Q: What does HSE06 give for ZnInGaTe4 (I-4)?
A: The calculated lowest direct bandgap is 1.44 eV.

Task: estimate the HSE06 result for KOH (Cmc21).
Answer: calculated lowest direct bandgap 5.62 eV

Q: What does r²SCAN give for K3RhGe (P21/m)?
A: The magnetic moment per atom is 0.00 μB/atom.

Q: What does r²SCAN give for Ca2 F5 O1 Y1 (Imm2)?
A: The calculated lowest direct bandgap is 6.09 eV.

Q: What does HSE06 give for Ba2 Bi1 O6 Sb1 (C2/m)?
A: The calculated lowest direct bandgap is 3.96 eV and the calculated SOC-corrected band gap is 2.53 eV.

Q: What does phonons alone in r²SCAN, at 300 K give for La2Ga2Br (lanthanum gallium bromide) (P6_3/mmc)?
A: The r2SCAN electron mean free path at 300 K is 6.0 nm.

Task: estimate the r²SCAN result for B-V2O5 (C2/c).
Answer: highest hole effective mass in any crystal direction 4.32 m_0, separation ΔE between the top valence band and the next lower band at the hole band edge 0.48 eV, minimum interband spacing to the next-higher band over near-edge electron states 0.16 eV, smallest energy separation to the next band among states near the valence band maximum 0.18 eV and n-type N_v*K* 3.9

Task: estimate the r²SCAN+rVV10 result for Na2MgSn (P63/mmc).
Answer: volumetric mass density 2.88 g/cm^3 and E_coh per atom 2.17 eV/atom

Q: What does r²SCAN+rVV10 give for Ca1 H1 I1 (P4/nmm)?
A: The dn_avg/dP is 48.00 10⁻³ per GPa, the highest photoelastic stress coefficient is 35.51 per TPa, the maximum acousto-optic figure of merit M_2 for longitudinal waves is 187.86 10⁻¹⁵ s³/kg and the Brillouin figure (n⁷p²/ρv)_max is 632 10⁻⁹ m² s/kg.

Q: What does r²SCAN give for SmTiTaO6 (samarium titanium tantalum oxide) (Pna2_1)?
A: The average volume per atom is 12.0 Å³/atom.

Task: estimate the r²SCAN result for half-Heusler ZrCoSb (F-43m).
Answer: heat of formation -0.77 eV/atom

Q: What does r²SCAN give for KAlTiO4 (Pnn2)?
A: The magnetic moment per atom is 0.00 μB/atom.

Q: What does r²SCAN give for V2GaC (vanadium gallium carbide) (P6_3/mmc)?
A: The heat of formation is -0.59 eV/atom.

Task: estimate the isotropic Eliashberg theory in r²SCAN result for LaRu2In2B (lanthanum ruthenium indium boride) (P4/mmm).
Answer: isotropic Eliashberg T_c (r2SCAN) 0.0 K

Q: What does r²SCAN give for Cl1 La3 O4 (P4/mmm)?
A: The maximum phonon frequency ω_max at the Gamma point (no NAC) is 526 cm⁻¹.

Task: estimate the HSE06 result for GaAlO3 (gallium aluminum oxide) (R3m).
Answer: calculated bandgap energy 4.91 eV
Experiment gives GaAlO3 (alloy, R-3c) a band gap of 6.45 eV (film, XPS energy-loss onset).